Computed values

Compound  Symmetry  Method  Result  experiment
Ga₂MgSiN₄  #31  DFT-PBE  shear modulus 103 GPa; Young's modulus 258 GPa  -
rock-salt ScN  Fm-3m  hybrid DFT (HSE06)  calculated band gap 0.92 eV  band gap 0.9 eV
Au₆TeS₂  #134  HSEsol  formation energy -0.01 eV per atom  -
BiGdLa  #139  DFT (r2SCAN)  formation energy -0.90 eV per atom  -
(C₄H₈S₂)(Br₂)  #2  r²SCAN+D4  volume 13.2 Å³ per atom  -
SnPt₂U₂  #136  DFT (r2SCAN)  calculated band gap 0.00 eV  band gap 0 eV (a metal, no gap)
Tl₅Pd₃Cs₂  #166  DFT (r2SCAN)  density 8.66 g/cm³; energy above competing phases -8 meV/atom; cohesive energy 2.66 eV/atom; states at Fermi level 0.47 per eV per atom  -
CdLi₂Si  #194  DFT (r2SCAN)  volume 17.8 Å³ per atom  -